{"compound": "Ru3Ga2B2", "space_group": "Cmmm", "system": "on the lattice of Ru3Al2B2", "method": "DFT (r2SCAN)", "calculated band gap [eV]": 0.00}
{"compound": "Pt3Ni", "space_group": "P4/mmm", "system": "-0.8% uniaxial strain along [001]", "method": "vdW-DF-C09", "average DOS within approximately ±0.2 eV of the Fermi level [states/eV per atom]": 1.641, "mean Fermi velocity ⟨v_F⟩ [10⁵ m/s]": 3.125, "spin polarization near E_F [%]": -16.27, "maximum atom-resolved spin moment [Bohr magnetons]": 0.603}
{"compound": "C4F6", "space_group": "R-3m", "system": "at 1.5 GPa", "method": "HSE06+D3", "calculated band gap [eV]": 7.61}
{"compound": "SiGe9", "space_group": "No. 119", "method": "MACE-MPA-0 (machine-learned potential)", "enthalpy of formation [eV per atom]": 0.01}
{"compound": "WPt4Cu3", "space_group": "No. 139", "method": "EAM (force field)", "B_0 [GPa]": 206}
{"compound": "Pd6Cu2B", "space_group": "Fm-3m", "system": "+3% biaxial strain in the (001) plane", "method": "DFT (r2SCAN)", "remark": "doubtful: two programs disagree under PBEsol", "refractive index at 193 nm": 1.433}
{"compound": "GeBiS", "space_group": "C2/m", "method": "MS0", "remark": "doubtful: it includes the strain energy of another functional's geometry", "enthalpy of formation [eV per atom]": -0.10}
{"compound": "BeHg2SSe2", "space_group": "No. 44", "method": "DFT (PBEsol)", "G_H [GPa]": 18.51, "Young's modulus (Voigt–Reuss–Hill average) [GPa]": 50.50, "Voigt-Reuss-Hill Poisson ratio ν_VRH": 0.364, "isotropic aggregate V_P [km s⁻¹]": 3.485, "transverse sound velocity v_t of the polycrystalline aggregate [km s⁻¹]": 1.609, "Debye temperature (elastic) [K]": 189.1}
{"compound": "BAl6P2As5", "space_group": "No. 44", "system": "-0.5% biaxial strain parallel to (001)", "method": "GFN1-xTB (tight binding)", "strain energy [meV per atom]": 0.349, "mean biaxial stress (tension positive) [GPa]": -0.546}
{"compound": "CaLaPd2As2", "space_group": "No. 164", "system": "-2.25% biaxial strain parallel to (0001)", "method": "BEEF-vdW", "average DOS within approximately ±0.2 eV of the Fermi level [states/eV per atom]": 0.236}
{"compound": "RbCuMnTe2", "space_group": "No. 119", "system": "[001] axis strained uniaxially by +2.4%", "method": "hybrid DFT (HSE06)", "maximum atom-resolved spin moment [Bohr magnetons]": 4.450, "strain energy [meV per atom]": 1.381, "uniaxial tensile stress (negative in compression) [GPa]": 0.681}
{"compound": "Hf5CoZn4", "space_group": "P4/mmm", "method": "hybrid DFT (HSE06)", "volume [A^3/atom]": 17.4}
{"compound": "Hf3ZrO8", "space_group": "No. 115", "system": "-2% biaxial strain parallel to (001)", "method": "DFT (PBEsol)", "electron effective mass [m₀]": 1.00}
{"compound": "CuSn3O4", "space_group": "No. 99", "system": "(001) biaxial strain, ε_∥ = +2%, ε_⊥ = 0", "method": "rev-vdW-DF2", "average DOS within approximately ±0.4 eV of the Fermi level [states/eV per atom]": 0.281, "strain energy [meV per atom]": 7.521, "mean biaxial stress (tension positive) [GPa]": 3.714}
{"compound": "CsZn4As3", "space_group": "No. 123", "experimental value": "volume 23.08 Å³/atom (200 K, diffraction)", "method": "hybrid DFT (HSE06)", "volume [A^3/atom]": 23.7}
{"compound": "PtCoCu6", "space_group": "P4/mmm", "method": "DFT (PBEsol)", "average DOS within approximately ±0.2 eV of the Fermi level [states/eV per atom]": 0.797, "spin polarization near E_F [%]": -57.01, "maximum atom-resolved spin moment [Bohr magnetons]": 1.413}
{"compound": "C5FeO5", "space_group": "No. 15", "method": "HSE06+D3", "electron effective mass [m₀]": 3.52}
{"compound": "Cs2PoI6", "space_group": "No. 225", "experimental value": "volume 45.52 Å³/atom (diffraction)", "method": "r2SCAN+D3(BJ)", "volume [A^3/atom]": 46.2}
{"compound": "EuCuAs", "space_group": "No. 189", "method": "BEEF-vdW", "remark": "doubtful: it includes the strain energy of another functional's geometry", "E − E(I41md) [meV per atom]": 92.60}
{"compound": "TiW2CrN4", "space_group": "No. 156", "system": "P3m1 site ordering, fraction of unlike pairs = 14%", "method": "PET-OMat-S (machine-learned potential)", "volume [A^3/atom]": 9.8}
{"compound": "YTaO4", "space_group": "No. 115", "system": "at a pressure of 10 GPa", "method": "DFT (PBEsol)", "remark": "doubtful: two programs disagree under PBEsol", "harmonic mean of the directional hole effective masses [m₀]": 1.419}
{"compound": "Ba2CdSeO6", "space_group": "No. 225", "method": "hybrid DFT (HSE06)", "calculated band gap [eV]": 1.77}
{"compound": "Ga3Al3P4Sb2", "space_group": "No. 156", "method": "PET-OMAD-S (machine-learned potential)", "enthalpy of formation [eV per atom]": -0.28}
{"compound": "Nb3W6Ta2Mo", "space_group": "Immm", "method": "TASK", "average DOS within approximately ±0.4 eV of the Fermi level [states/eV per atom]": 0.546}